Calculated properties

1. CuO4Re (I-4): r2SCAN+U+rVV10 computed band gap 2.16 eV
2. CaZrS3 (R-3): DD-r2SCANH with spin-orbit coupling computed band gap 3.29 eV
3. (C6H8ON5)(NO3) (P-1): r2SCAN+rVV10 computed band gap 3.42 eV
4. CdZn2BeTe4 (Pmc21): r2SCAN+rVV10 computed band gap 2.08 eV
5. C8SnTi7TlV2 (P3m1): DFT-r2SCAN computed band gap 0.00 eV
6. AlB2BiO6 (R-3c): DFT-HSE06 computed band gap 5.53 eV
7. C3Sc3Ta (C2/m): r2SCAN+rVV10 computed band gap 0.00 eV
8. Li2N2Ti (P-3m1): DFT-HSE06 computed band gap 1.90 eV
9. BaGeO3 (Cmcm): DFT-r2SCAN computed band gap 4.21 eV
10. CaAl2Si2-type BaCd2As2 (P-3m1), start: r²SCAN: GW (G0W0@r2SCAN) computed band gap 1.00 eV [observed: band gap = 0.73 eV (powder, photoluminescence)]
11. MnTiO3 (R3c): DFT-HSE06 computed band gap 3.45 eV
12. MoPt5Si (P4/mmm): DFT-r2SCAN computed band gap 0.00 eV